Computed values

| Formula | Symmetry | Case | Functional | Remark | Result | observed |
|---|---|---|---|---|---|---|
| gadolinium oxide | #194 | - | DFT (r2SCAN) | - | shear modulus (Hill average) 54.68 GPa; Young's modulus (Hill average) 144.8 GPa; elastic constant C11 232.4 GPa; elastic constant C12 140.2 GPa; elastic constant C13 82.67 GPa; elastic constant C33 186.4 GPa | Gd2O3 (C2/m): shear modulus 58.8 GPa (polycrystal, room-temperature moduli extrapolated linearly to zero porosity); Gd2O3 (phase not stated): Young's modulus 124 GPa (ceramic, containing about 2% Tb, sintered at 1500 C) |
| ZnBe4S2Se3 | #119 | - | SevenNet-l3i5 (machine-learned potential) | - | shear modulus (Hill average) 41.08 GPa; Young's modulus (Hill average) 105.0 GPa; elastic constant C11 141.0 GPa; elastic constant C12 32.84 GPa; elastic constant C13 60.68 GPa; elastic constant C33 118.6 GPa | - |
| Ag3ClI2 | Imm2 | - | MACE-MPA-0 (machine-learned potential) | - | shear modulus (Hill average) 5.81 GPa; Young's modulus (Hill average) 16.23 GPa; Poisson's ratio (Hill average) 0.398; longitudinal speed of sound in a polycrystal 2.608 km/s; transverse speed of sound in a polycrystal 1.073 km/s; elastic Debye temperature 112.0 K | - |
| magnesium titanate | #63 | constrained to the MgSiO3 lattice | SevenNet-0 (machine-learned potential) | - | shear modulus (Hill average) 84.69 GPa; Young's modulus (Hill average) 231.2 GPa; Poisson's ratio (Hill average) 0.365; longitudinal speed of sound in a polycrystal 9.136 km/s; transverse speed of sound in a polycrystal 4.216 km/s; elastic Debye temperature 696.3 K | unstrained MgTiO3 (R-3): Debye temperature 687 K (from elastic constants, from the density and sound velocities measured by Liebermann); unstrained MgTiO3 (ilmenite structure, R-3): longitudinal speed of sound 8.38 km/s (polycrystal), transverse speed of sound 4.49 km/s (polycrystal) |
| TiCr2Pt9 | #123 | - | MACE-MPA-0 (machine-learned potential) | - | shear modulus (Hill average) 103.2 GPa; Young's modulus (Hill average) 271.1 GPa; elastic constant C11 352.9 GPa; elastic constant C12 188.1 GPa; elastic constant C13 187.3 GPa; elastic constant C33 343.8 GPa | - |
| InSnSb | #8 | - | PET-MAD-S 1.6 (machine-learned potential) | - | shear modulus (Hill average) 19.44 GPa; Young's modulus (Hill average) 50.66 GPa; Poisson's ratio (Hill average) 0.303; longitudinal speed of sound in a polycrystal 3.132 km/s; transverse speed of sound in a polycrystal 1.666 km/s; elastic Debye temperature 182.3 K | - |
| Co4Ag3Al | #8 | - | EAM (force field) | - | shear modulus (Hill average) 41.04 GPa; Young's modulus (Hill average) 111.3 GPa; Poisson's ratio (Hill average) 0.356; longitudinal speed of sound in a polycrystal 4.619 km/s; transverse speed of sound in a polycrystal 2.181 km/s; elastic Debye temperature 302.4 K | - |
| SrMgCdSi2 | P42/mmc | - | PET-OMat-S (machine-learned potential) | - | shear modulus (Hill average) 30.07 GPa; Young's modulus (Hill average) 75.57 GPa; elastic constant C11 95.65 GPa; elastic constant C12 18.28 GPa; elastic constant C13 35.89 GPa; elastic constant C33 96.21 GPa | - |
| Cu2HgSnS2Se2 | C2 | - | PET-OMAD-S (machine-learned potential) | - | shear modulus (Hill average) 20.49 GPa; Young's modulus (Hill average) 55.59 GPa; Poisson's ratio (Hill average) 0.356; longitudinal speed of sound in a polycrystal 3.851 km/s; transverse speed of sound in a polycrystal 1.819 km/s; elastic Debye temperature 216.2 K | - |
| Mg7S5Se2 | #166 | - | PET-OMat-S (machine-learned potential) | - | shear modulus (Hill average) 47.62 GPa; Young's modulus (Hill average) 116.4 GPa; elastic constant C11 134.9 GPa; elastic constant C12 39.26 GPa; elastic constant C13 36.59 GPa; elastic constant C33 133.5 GPa | - |
| Ag4Sn | #12 | - | hybrid DFT (HSE06) | - | shear modulus (Hill average) 24.18 GPa; Young's modulus (Hill average) 66.13 GPa; Poisson's ratio (Hill average) 0.368; longitudinal speed of sound in a polycrystal 3.443 km/s; transverse speed of sound in a polycrystal 1.575 km/s; elastic Debye temperature 198.9 K | - |
| ordered BeSnP1.5Sb0.5 | #5 | constrained to the Be2Sn2P3As lattice | DFT (r2SCAN) | - | shear modulus (Hill average) 51.68 GPa; Young's modulus (Hill average) 130.1 GPa; Poisson's ratio (Hill average) 0.258; longitudinal speed of sound in a polycrystal 5.763 km/s; transverse speed of sound in a polycrystal 3.290 km/s | - |
| Au2Ag3 | #166 | - | SevenNet-l3i5 (machine-learned potential) | - | shear modulus (Hill average) 19.17 GPa; Young's modulus (Hill average) 54.46 GPa; elastic constant C11 143.2 GPa; elastic constant C12 104.3 GPa; elastic constant C13 94.72 GPa; elastic constant C33 151.6 GPa | - |
| LiSc2OsO6 | #14 | - | SevenNet-0 (machine-learned potential) | - | shear modulus (Hill average) 42.27 GPa; Young's modulus (Hill average) 109.0 GPa; Poisson's ratio (Hill average) 0.289; longitudinal speed of sound in a polycrystal 4.968 km/s; transverse speed of sound in a polycrystal 2.707 km/s; elastic Debye temperature 403.9 K | - |
| MoNi7 | #187 | - | PET-OMat-S (machine-learned potential) | - | shear modulus (Hill average) 82.83 GPa; Young's modulus (Hill average) 220.2 GPa; elastic constant C11 340.4 GPa; elastic constant C12 167.3 GPa; elastic constant C13 134.4 GPa; elastic constant C33 376.7 GPa | - |
| Pt7Co | Fm-3m | - | HISS | doubtful | shear modulus (Hill average) 107.7 GPa; Young's modulus (Hill average) 284.4 GPa; elastic constant C11 375.6 GPa; elastic constant C12 207.4 GPa; elastic constant C44 127.1 GPa; Poisson's ratio (Hill average) 0.320 | - |
| ordered Hf1.5Ti0.5CTe | #164 | - | SevenNet-l3i5 (machine-learned potential) | - | shear modulus (Hill average) 45.95 GPa; Young's modulus (Hill average) 124.9 GPa; elastic constant C11 221.2 GPa; elastic constant C12 110.0 GPa; elastic constant C13 117.2 GPa; elastic constant C33 203.8 GPa | - |
| ordered Mg0.5Hg0.5Se0.5Te0.5 | #25 | - | DFT (PBEsol) | - | shear modulus (Hill average) 13.30 GPa; Young's modulus (Hill average) 36.18 GPa; Poisson's ratio (Hill average) 0.360; longitudinal speed of sound in a polycrystal 3.224 km/s; transverse speed of sound in a polycrystal 1.508 km/s | - |
| Na4WO5 | #79 | - | DFT (PBEsol) | - | shear modulus (Hill average) 27.64 GPa; Young's modulus (Hill average) 68.70 GPa; elastic constant C11 79.72 GPa; elastic constant C12 29.12 GPa; elastic constant C13 37.39 GPa | - |
| AlPGeS | #156 | - | PET-OMAD-S+D3(BJ) (machine-learned potential) | - | shear modulus (Hill average) 35.68 GPa; Young's modulus (Hill average) 87.41 GPa; elastic constant C11 131.3 GPa; elastic constant C12 26.69 GPa; elastic constant C13 20.01 GPa; elastic constant C33 89.65 GPa | - |
| ordered PbS0.6Se0.4 | #71 | - | PET-MAD-S 1.6 (machine-learned potential) | - | shear modulus (Hill average) 25.33 GPa; Young's modulus (Hill average) 65.47 GPa; Poisson's ratio (Hill average) 0.292; longitudinal speed of sound in a polycrystal 3.352 km/s; transverse speed of sound in a polycrystal 1.816 km/s; elastic Debye temperature 198.9 K | - |
| TlScF6 | #148 | - | SevenNet-0 (machine-learned potential) | - | shear modulus (Hill average) 24.24 GPa; Young's modulus (Hill average) 56.77 GPa; elastic constant C11 54.52 GPa; elastic constant C12 2.78 GPa; elastic constant C13 23.75 GPa; elastic constant C33 56.13 GPa | - |
| MgCdSe2 | P-4m2 | - | DFT (r2SCAN) | - | shear modulus (Hill average) 16.33 GPa; Young's modulus (Hill average) 44.21 GPa; elastic constant C11 77.95 GPa; elastic constant C12 30.13 GPa; elastic constant C13 44.11 GPa | - |
| RhSBr | #156 | - | DFT-LDA | - | shear modulus (Hill average) 19.73 GPa; Young's modulus (Hill average) 51.02 GPa; elastic constant C11 132.1 GPa; elastic constant C12 38.90 GPa; elastic constant C13 24.24 GPa | - |